DFT results

When a magnesium substitutional on aluminum in Al₂TeSe₂ in #9 is calculated with the study of a defect (r2SCAN+rVV10, against HSE06's band edges, with one trapped carrier's self-interaction removed), the defect's formation energy in mid-gap, under the growth that favours it is -0.12 eV.
When a neutral Mg vacancy in Mg2CdAs2 in P63mc is calculated with DFT-r2SCAN, the change of the net moment by a vacancy is 0.00 μB.
We ran DFT-HSE06 on barium actinium oxide (BaAc₂O₄) in #166 and found that its calculated least direct gap is 4.58 eV.
When titanium vanadium oxide (Ti₃V₅O₁₆) in #8 is calculated with r2SCAN+U, the density is 4.14 g/cm³ and the energy above competing phases is 124 meV/atom.
When BiAl₂O₃F₃ in #185 is calculated with r2SCAN+D4, the volume is 12.4 Å³ per atom.
We ran DFT-r2SCAN on Lu3Sc2Ga3O12 in Ia-3d and found that its volume is 11.8 Å³ per atom.
We ran r2SCANh on KTiON in #29 and found that its volume is 16.2 Å³ per atom.
When the (1 0 0) surface of LiMgCuAl intermetallic in #119 is calculated with DFT-r2SCAN, the work function is 3.63 eV.
We ran DFT-r2SCAN on silver gold aluminum oxide (AgAu₂Al₃O₆) in #12 and found that its volume is 11.1 Å³ per atom.
We ran r2SCAN+rVV10 on barium ruthenium silicide (BaRu₂Si) in #63 and found that its volume is 20.1 Å³ per atom.
We ran MS2 on Pd₇Al₁₂ intermetallic in #156 and found that its density is 5.70 g/cm³ and its states at Fermi level is 0.29 per eV per atom.
We ran DFT-PBEsol on Ca₂Y₆Th₂Sc₂C₁₅ in #10 and found that its magnetic moment is 0.00 μB per atom.
We ran DFT-r2SCAN on Hf3Sn2N2 in R-3m and found that its formation energy is -1.10 eV per atom.
We ran DFT-HSE06 on Zn₂P₂Se₆ (zinc phosphorus triselenide) in #148 and found that its magnetic moment is 0.00 μB per atom.
We ran DFT-r2SCAN on Rb2Rh4SiAs3 in P-4m2 and found that its volume is 22.6 Å³ per atom.
When NaBiS2 in C2/m is calculated with HSE06 with spin-orbit coupling, the calculated band gap is 0.63 eV. In the lab, NaBiS2 (alloy, Fm-3m) shows a band gap of 1.4 eV (nanostructure, optical absorption).